Computed values

## intermetallic NbWMo2 (No. 35), -1.5% uniaxial strain along [100]
PBE results
volume per atom: 16.3 Å³/atom

## barium iron hafnium oxide (BaFe2HfO6) (No. 146), -3.6% biaxial strain in the (0001) plane
PET-OMat-S+D3(BJ) (machine-learned potential) results
volume per atom: 12.0 Å³/atom

## Cs2MoNaF6 (Fm-3m), -2.4% biaxial strain in the (111) plane
PBE results
volume per atom: 17.7 Å³/atom

## intermetallic Fe2Pt3Ni3 (No. 65), at 20 GPa
PBE results
volume per atom: 12.1 Å³/atom

## PbHfO3 (R3m), -1% biaxial strain in the (0001) plane
LDA results
volume per atom: 13.7 Å³/atom
experiment: unstrained PbHfO3 (Pbam): volume 13.97 Å³/atom (diffraction)

## indium gallium phosphide (In5GaP6) (No. 115)
PBEsol results
volume per atom: 24.5 Å³/atom

## MgCd3S2Se2 (P3m1)
PET-MAD-S 1.6 (machine-learned potential) results
volume per atom: 26.4 Å³/atom

## iron carbide (Fe3C) (No. 62), -1.5% biaxial strain in the (100) plane
PBEsol results
volume per atom: 8.9 Å³/atom
experiment: unstrained Fe3C (Pnma): volume 9.71 Å³/atom (diffraction)

## magnesium tin oxide (MgSn2O5) (No. 63)
PBEsol results
volume per atom: 13.5 Å³/atom

## SrCaFeNbO6 (F-43m), at 20 GPa
PET-OMat-S (machine-learned potential) results
volume per atom: 11.1 Å³/atom

## intermetallic HfAu2 (No. 139)
PBEsol results
volume per atom: 17.9 Å³/atom

## Mg6BSi2 (No. 189)
r2SCAN results
volume per atom: 17.6 Å³/atom